Calculations on TiBi2ScO6 in R3, #146 (biaxial ε_∥ = -1.5%, (0001) plane) with GGA-PBE yield a theoretical band gap of 0.00 eV.
With rVV10, we obtain for C in Fd-3m a VRH shear modulus G of 512.6 GPa, a Young's modulus (Voigt–Reuss–Hill average) of 1098 GPa, an elastic stiffness c11 of 1042 GPa, an elastic stiffness c12 of 118.8 GPa and an elastic stiffness c44 of 549.7 GPa. Measurements on C (Fd-3m) find a shear modulus of 535.7 GPa (295 K, Voigt-Reuss-Hill average of measured elastic constants), a Young's modulus of 1200 GPa (diamond, natural diamond), a C11 of 1076 GPa (diamond, single crystal, 298 K, adiabatic), a C12 of 124.8 GPa (diamond, single crystal, isotopically pure 12C, Brillouin scattering) and a C44 of 576 GPa (diamond, single crystal, 298 K, adiabatic).
With r²SCAN+rVV10, we obtain for Co3Mn in Pm-3m, #221 a magnetic moment per atom of 2.24 μ_B/atom. In the lab, Co0.75Mn0.25 (alloy, Fm-3m) shows a saturation moment per atom of 0.5 μB (magnetisation).
Calculations on L10-ordered GaMn (biaxial ε_∥ = +1%, (001) plane) with GGA-PBEsol yield a magnetic moment per atom of 1.20 μ_B/atom.
Calculations on Ca2ZrTiO6 in P4/mmm with GGA-PBEsol yield a theoretical smallest direct gap of 2.424 eV.
With GGA-PBE, we obtain for AlGa2CoDy8 in Cmc21, #36 an a of 10.07 Å, a unit cell dimension b of 17.48 Å and a lattice constant c of 6.889 Å.
With GFN1-xTB (tight binding), we obtain for ordered Mo0.75W0.25Se2 in Pmm2, #25 (biaxial ε_∥ = +1.5%, (010) plane) a harmonic average of the effective mass of holes over crystal directions of 0.914 m₀, a strain energy per atom of 4.397 meV per atom and an average in-plane stress (σ_xx + σ_yy)/2 (tensile > 0) of 2.333 GPa.
With revPBE, we obtain for TiS (titanium monosulfide) in Cmcm, #63 (remark: doubtful: it includes the strain energy of another functional's geometry) a formation energy from the elements of -1.33 eV/atom. In the lab, TiS (NiAs type, P63/mmc) shows a formation enthalpy of -271.96 kJ/mol (298 K).